DFT results

With r2SCAN, we obtain for BaF$_2$I$_2$Mg (space group Cm, #8) an electron effective mass m* of 0.90 m0.
With PBEsol, we obtain for NbP (niobium phosphide) (space group I4$_1$md, #109) (at 7.5 GPa) (remark: without LO-TO splitting) a highest optical phonon frequency at Γ of 407 cm-1. Experimentally, NbP (non-centrosymmetric body-centred tetragonal (NbAs type), I41md) at ambient pressure has a highest zone-centre phonon of 389.2 cm⁻¹ (single crystal, 300 K, polarized micro-Raman).